With optB88-vdW, we obtain for YReRu2Si2 (space group Cmmm, orthorhombic) a calculated band gap of 0.00 eV.
Calculations on Tl2SnCl6 (space group Fm-3m, cubic) (+1.6% biaxial strain in the (110) plane) with DFT (PBE) (remark: doubtful) yield a hole mass (harmonic mean over directions) of 1.843 m_e.
With DFT (PBE), we obtain for NaLiS2 (space group P3m1) (+1.5% biaxial strain in the (0001) plane) an electron effective mass of 0.52 m_e.
Calculations on TiAl (space group C2/m, monoclinic) with DFT (PBEsol) yield a volume of 15.8 Å³/atom.
Calculations on Na4MgCu (space group I422, tetragonal) with DFT (PBEsol) yield a density of states within about 0.2 eV of the Fermi level of 0.422 states/eV per atom.
Calculations on RuPd2Ni3Si3 (space group Amm2) with revPBE yield a formation energy of -0.55 eV/atom.
With DFT (PBEsol), we obtain for ordered Ta0.5Nb0.5Mo (space group P2/m, monoclinic) a lattice constant a of 2.794 Å, a lattice constant b of 4.456 Å, a lattice constant c of 5.314 Å, a density of 11.85 g/cm³, a mean distance to the nearest neighbour of 2.741 Å and a β of the conventional cell of 99.45 °.
Calculations on Au2FeVF7 (space group Imma) with PBE+U yield a formation energy of -2.02 eV/atom.
With DFT (PBE), we obtain for MgCdZn3S5 (space group R3m, rhombohedral) a volume of 21.9 Å³/atom.
With rev-vdW-DF2, we obtain for PbTiCSe (space group P3m1, trigonal) a formation energy of 0.01 eV/atom.
With PBE0@PBE, we obtain for rutile GeO2 (+2.25% shear strain between [100] and [001]) a calculated band gap of 4.17 eV. As measured, unstrained GeO2 (rutile, P42/mnm) has a band gap of 4.6 eV.
With DFT (PBE), we obtain for Ba3HfTi2O9 (space group P4/mmm, tetragonal) (+1% uniaxial strain along [001]) an electron effective mass of 0.67 m_e.
Calculations on Cs2TlMnH6 (space group Fm-3m, cubic) with vdW-DF-C09 yield a density of states within about 0.2 eV of the Fermi level of 0.427 states/eV per atom, a spin polarisation near the Fermi level of -30.55 % and a largest spin moment on one atom of 3.040 μB.
With DFT (PBE), we obtain for Mn2NH (space group R-3m, rhombohedral) a magnetic moment of 0.92 μB/atom.
Calculations on nitratine (NaNO3) (space group R-3c) with MACE-MPA-0 (machine-learned potential) yield a lowest optical phonon at the zone centre (negative if imaginary) of 59.89 cm⁻¹.
With DFT (r2SCAN), we obtain for Sb3Ga3N4As2 (space group P3m1, trigonal) a calculated band gap of 0.00 eV.
With DFT (r2SCAN), we obtain for ordered Zr0.125Hf0.875Si (space group Pmmm, orthorhombic) a formation energy of -0.46 eV/atom.
With SevenNet-l3i5 (machine-learned potential), we obtain for Pb3Al (space group P-6m2, hexagonal) a formation energy of 0.13 eV/atom.
Calculations on ordered InSb0.5As0.5 (space group I-42d, tetragonal) with DFT (PBE) yield a volume of 33.4 Å³/atom.
Calculations on ordered Mg0.75Zn0.25O (space group Pm-3m, cubic) (-1% biaxial strain in the (001) plane) with PBEsol+U yield a calculated band gap of 2.52 eV.
With DFT (r2SCAN), we obtain for Cu2FeSnS4 (space group I-42m, tetragonal) (remark: doubtful: it includes the strain energy of another functional's geometry) a formation energy of -0.49 eV/atom. Experimentally, Cu2FeSnS4 (I-42m) has a formation enthalpy of -417.3 kJ/mol, or -0.5406 eV/atom (298.15 K, calorimetry of reaction from binary sulfides).
With vdW-DF-cx, we obtain for ordered Mg0.6Zn0.4S (space group I4/mmm, tetragonal) (at 20 GPa) a volume of 14.5 Å³/atom.
With DFT (PBE), we obtain for Sn2HfGeN4 (space group Cm, monoclinic) (+1.2% shear strain between [100] and [010]) a mean distance to the nearest neighbour of 1.998 Å, a shortest distance from Sn to its first shell of neighbours of 2.233 Å and a longest distance from Sn to its first shell of neighbours of 2.303 Å.
With DFT (PBEsol), we obtain for a 2D form of In6Se5S (+1% uniaxial strain along a shortest lattice vector) an energy relative to the unstrained cell of 0.537 meV/atom and a uniaxial stress, positive in tension of 0.500 N/m.
Calculations on ZnSiN2 (space group R3m, rhombohedral) with DFT (PBEsol) yield a volume of 10.5 Å³/atom.
With rev-vdW-DF2, we obtain for ZnSiAs2 (space group P3m1, trigonal) a density of states within about 0.2 eV of the Fermi level of 0.207 states/eV per atom and a mean Fermi velocity of 4.127 10⁵ m/s.
With GFN1-xTB (tight binding), we obtain for WSSe (space group R3m) (remark: doubtful: it relaxed to a cell whose proportions differ from the given one's by over 8%) a volume of 17.7 Å³/atom.
With DFT (PBEsol), we obtain for Cu2GeO2 (space group C2/c, monoclinic) a mean distance from the Cu site to its 2 nearest neighbours of 1.869 Å.
With GLLB-SC, we obtain for SnGeSe2 (space group Pmc21) (-2% uniaxial strain along [100]) an electron effective mass of 0.28 m_e.
Calculations on B2 NiSi (space group Pm-3m, cubic) with DFT (PBE) yield a formation energy of -0.28 eV/atom. As measured, NiSi (Pnma) has a formation enthalpy of -20.6 kcal/mol (298 K).
Calculations on inverse trirutile Cr2WO6 (space group P4_2/mnm, tetragonal) (no spin) with DFT (PBE) yield a density of states within about 0.4 eV of the Fermi level of 0.697 states/eV per atom.
With RPBE, we obtain for Zr2GeSiO8 (space group I-4, tetragonal) (-2% biaxial strain in the (001) plane) a calculated smallest direct gap of 4.598 eV.